Calculated properties

We ran r2SCAN meta-GGA on In3Np [Pm-3m, #221] and found that its magnetic moment per atom is 0.00 Bohr magnetons per atom.

When AsSb2Te [R-3m, #166] is calculated with r²SCAN+rVV10, the magnetic moment per atom is 0.00 Bohr magnetons per atom.

We ran r²SCAN+U on AgNi2O6Se [P1, #1] (remark: the magnetic order is undecided) and found that its magnetic moment per atom is 0.10 Bohr magnetons per atom.

When Ca3Pd2 [I4/mmm, #139] is calculated with r²SCAN+rVV10, the magnetic moment per atom is 0.00 Bohr magnetons per atom.

We ran r2SCAN meta-GGA on AlH2K [Cmcm, #63] and found that its magnetic moment per atom is 0.00 Bohr magnetons per atom.

When Li4O5U [I4/m, #87] is calculated with r²SCAN+U, the magnetic moment per atom is 0.00 Bohr magnetons per atom.

Experiment gives B2FeMn (alloy, Pnma) a saturation moment per atom of 0.6816 μB (magnetometry). When B2FeMn [Amm2, #38] is calculated with r2SCAN meta-GGA, the magnetic moment per atom is 1.10 Bohr magnetons per atom.

We ran PBE0 on La3O6Y [R-3, #148] and found that its magnetic moment per atom is 0.00 Bohr magnetons per atom.